First-principles data

| formula | space group | system | functional | remark | result | experiment |
|---|---|---|---|---|---|---|
| Ba<sub>2</sub>SrNb<sub>3</sub>O<sub>9</sub> | No. 65 | - | DFT-PBEsol | - | density 6.526 g/cm³; mean distance to the nearest neighbour 2.191 Å; lattice constant a 5.742 Å; lattice constant b 17.21 Å; lattice constant c 4.043 Å; mean distance from the Nb site to its 6 nearest neighbours 2.027 Å | - |
| Ta<sub>2</sub>Mn<sub>3</sub>Al | No. 65 | - | DFT-r2SCAN | doubtful: the run may have ended in a false, metastable or unconverged electronic or spin state | density 10.55 g/cm³; mean distance to the nearest neighbour 2.637 Å; lattice constant a 4.295 Å; lattice constant b 12.95 Å; lattice constant c 3.133 Å; mean distance from the Ta site to its 8 nearest neighbours 2.661 Å | - |
| WSn<sub>2</sub>PtTe<sub>8</sub> | No. 156 | - | rev-vdW-DF2 | - | density 7.985 g/cm³; mean distance to the nearest neighbour 2.865 Å; lattice constant a 4.003 Å; lattice constant c 24.54 Å; mean distance from the W site to its 6 nearest neighbours 2.805 Å | - |
| LaPd<sub>6</sub>Sb | No. 123 | - | DFT-r2SCAN | - | density 10.70 g/cm³; mean distance to the nearest neighbour 2.841 Å; lattice constant a 4.159 Å; lattice constant c 8.069 Å; mean distance from the Sb site to its 12 nearest neighbours 2.852 Å | - |
| Co<sub>2</sub>Pt<sub>3</sub>Ni<sub>3</sub> | No. 6 | - | DFT-r2SCAN | - | density 14.49 g/cm³; mean distance to the nearest neighbour 2.531 Å; lattice constant a 5.221 Å; lattice constant b 3.677 Å; lattice constant c 5.828 Å; β of the conventional cell 115.7 ° | - |
| Sr<sub>6</sub>AlInO<sub>2</sub> | No. 225 | biaxially strained by -1.5% in the (001) plane | DFT-r2SCAN | - | density 4.195 g/cm³; mean distance to the nearest neighbour 2.786 Å; shortest distance from O to its first shell of neighbours 2.556 Å; longest distance from O to its first shell of neighbours 2.649 Å; strain normal to the (001) plane 2.096 % | - |
| PbLaFeSnO<sub>6</sub> | No. 7 | - | DFT-HSE06 | not the ground state | density 7.970 g/cm³; mean distance to the nearest neighbour 2.117 Å; lattice constant a 5.650 Å; lattice constant b 5.691 Å; lattice constant c 9.775 Å; β of the conventional cell 125.2 ° | - |
| BaYAlO<sub>4</sub> | No. 74 | - | DFT-HSE06 | - | density 5.158 g/cm³; mean distance to the nearest neighbour 2.087 Å; lattice constant a 6.280 Å; lattice constant b 6.977 Å; lattice constant c 9.323 Å; mean distance from the Y site to its 6 nearest neighbours 2.276 Å | - |
| SrLi<sub>2</sub>Ni | No. 63 | - | DFT-r2SCAN | - | density 2.969 g/cm³; mean distance to the nearest neighbour 2.733 Å; lattice constant a 4.156 Å; lattice constant b 10.78 Å; lattice constant c 7.998 Å; mean distance from the Ni site to its 6 nearest neighbours 2.643 Å | - |
| Ni<sub>4</sub>Cu<sub>2</sub>InGa | No. 139 | - | DFT-r2SCAN | - | density 9.310 g/cm³; mean distance to the nearest neighbour 2.551 Å; lattice constant a 5.314 Å; lattice constant c 6.901 Å; mean distance from the Ni site to its 12 nearest neighbours 2.586 Å | - |
| ScHfCoZn | No. 99 | ferromagnetic (110) planes stacked antiferromagnetically | DFT-PBEsol | - | density 8.842 g/cm³; mean distance to the nearest neighbour 2.716 Å | - |
| SrCu2S2 | P-3m1 | - | DFT-r2SCAN | - | density 4.992 g/cm³; mean distance to the nearest neighbour 2.498 Å; lattice constant a 3.979 Å; lattice constant c 6.766 Å; mean distance from the Cu site to its 4 nearest neighbours 2.394 Å | - |
| Ta2Cu3 | I4/mmm | - | DFT-r2SCAN | - | density 12.94 g/cm³; mean distance to the nearest neighbour 2.644 Å; lattice constant a 2.773 Å; lattice constant c 18.45 Å; mean distance from the Ta site to its 14 nearest neighbours 2.882 Å | - |
| Mo<sub>3</sub>Ge | No. 221 | - | DFT-PBEsol | - | density 9.993 g/cm³; mean distance to the nearest neighbour 2.767 Å; lattice constant a 3.913 Å; mean distance from the Mo site to its 12 nearest neighbours 2.767 Å | Mo3Ge (cubic, Pm-3n): density = 9.7 g/cm³ |
| CsRbIn<sub>2</sub>Br<sub>4</sub> | No. 5 | C2 ordering, 67% unlike pairs | DFT-r2SCAN | - | density 3.945 g/cm³; mean distance to the nearest neighbour 3.089 Å; lattice constant a 23.84 Å; lattice constant b 9.356 Å; lattice constant c 8.731 Å; β of the conventional cell 95.59 ° | - |
| NbPd<sub>6</sub>Cu | No. 65 | Cmmm site ordering | DFT-r2SCAN | - | density 11.18 g/cm³; mean distance to the nearest neighbour 2.718 Å; lattice constant a 5.520 Å; lattice constant b 16.52 Å; lattice constant c 7.770 Å | - |
| C12H12N2S2 | P-1 | at 3 GPa | HSE06+D3 | - | density 1.659 g/cm³; mean distance to the nearest neighbour 1.186 Å; mean distance from the S site to its first shell of neighbours 1.744 Å | - |
| SrY4Te5 | R-3m | - | DFT-r2SCAN | - | density 5.844 g/cm³; mean distance to the nearest neighbour 3.102 Å; lattice constant a 4.442 Å; lattice constant c 53.93 Å; mean distance from the Te site to its 6 nearest neighbours 3.134 Å | - |
| WSnS2Se2 | P-6m2 | - | r²SCAN+D3(BJ) | - | density 6.776 g/cm³; mean distance to the nearest neighbour 2.561 Å; lattice constant a 3.439 Å; lattice constant c 12.55 Å; mean distance from the Sn site to its 6 nearest neighbours 2.561 Å | - |
| LiAg<sub>2</sub>BiSe<sub>4</sub> | No. 82 | - | DFT-r2SCAN | - | density 5.659 g/cm³; mean distance to the nearest neighbour 2.574 Å; lattice constant a 6.070 Å; lattice constant c 11.91 Å; mean distance from the Bi site to its 4 nearest neighbours 2.661 Å | - |
| La2ZrO2 | I4/mmm | - | DFT-r2SCAN | - | density 5.148 g/cm³; mean distance to the nearest neighbour 2.679 Å; lattice constant a 3.977 Å; lattice constant c 16.35 Å; mean distance from the Zr site to its 20 nearest neighbours 4.210 Å | - |
| Co<sub>2</sub>Ag<sub>2</sub>Sn<sub>3</sub> | No. 38 | - | DFT-PBEsol | - | density 8.885 g/cm³; mean distance to the nearest neighbour 2.676 Å; lattice constant a 3.921 Å; lattice constant b 3.929 Å; lattice constant c 16.73 Å; mean distance from the Co site to its 10 nearest neighbours 2.689 Å | - |
| BiVAs<sub>2</sub> | No. 160 | - | rev-vdW-DF2 | - | density 8.167 g/cm³; mean distance to the nearest neighbour 2.704 Å; lattice constant a 3.300 Å; lattice constant c 26.50 Å; mean distance from the V site to its 3 nearest neighbours 2.505 Å | - |
| Ta8Pb | I4/mmm | - | DFT-r2SCAN | - | density 16.34 g/cm³; mean distance to the nearest neighbour 2.831 Å; lattice constant a 9.910 Å; lattice constant c 3.425 Å; mean distance from the Pb site to its 14 nearest neighbours 3.135 Å | - |
| LiHg<sub>2</sub>AlSe<sub>4</sub> | No. 121 | - | DFT-r2SCAN | - | density 5.941 g/cm³; mean distance to the nearest neighbour 2.488 Å; lattice constant a 6.045 Å; lattice constant c 11.49 Å; mean distance from the Li site to its 4 nearest neighbours 2.572 Å | - |
| ScMn<sub>3</sub>Au<sub>12</sub> | No. 123 | - | DFT-PBEsol | not the ground state | density 15.92 g/cm³; mean distance to the nearest neighbour 2.854 Å; lattice constant a 4.070 Å; lattice constant c 16.20 Å; mean distance from the Au site to its 12 nearest neighbours 2.874 Å | - |
| BeCu<sub>3</sub>O<sub>4</sub> | No. 215 | - | DFT-r2SCAN | - | density 5.561 g/cm³; mean distance to the nearest neighbour 1.745 Å; lattice constant a 4.286 Å; mean distance from the O site to its 4 nearest neighbours 1.865 Å | - |
| antimony trioxide (Sb<sub>2</sub>O<sub>3</sub>) | No. 186 | - | DFT-PBEsol | - | density 7.166 g/cm³; mean distance to the nearest neighbour 2.086 Å; lattice constant a 7.407 Å; lattice constant c 5.688 Å; mean distance from the Sb site to its first shell of neighbours 2.361 Å | Sb2O3 (orthorhombic, Pccn): density = 5.7 g/cm³ (approximate) |
| Co<sub>3</sub>CuNi<sub>2</sub> | No. 156 | - | DFT-PBEsol | - | density 9.404 g/cm³; mean distance to the nearest neighbour 2.426 Å; lattice constant a 2.453 Å; lattice constant c 12.13 Å; mean distance from the Cu site to its 12 nearest neighbours 2.489 Å | - |
| NaCuC<sub>2</sub> | No. 123 | - | DFT-HSE06 | - | density 2.584 g/cm³; mean distance to the nearest neighbour 1.772 Å; lattice constant a 3.785 Å; lattice constant c 4.959 Å; mean distance from the Na site to its 8 nearest neighbours 2.747 Å | a = 3.766 Å (X-ray powder diffraction) |
| CaMgAg<sub>4</sub>Si<sub>2</sub>S<sub>8</sub> | No. 38 | - | DFT-r2SCAN | - | density 3.745 g/cm³; mean distance to the nearest neighbour 2.290 Å; lattice constant a 8.133 Å; lattice constant b 8.013 Å; lattice constant c 11.00 Å; mean distance from the Ca site to its 4 nearest neighbours 2.713 Å | - |
| LiTlGeF<sub>6</sub> | No. 216 | - | DFT-PBEsol | - | density 5.170 g/cm³; mean distance to the nearest neighbour 1.977 Å; lattice constant a 7.996 Å; mean distance from the Li site to its 6 nearest neighbours 2.171 Å | - |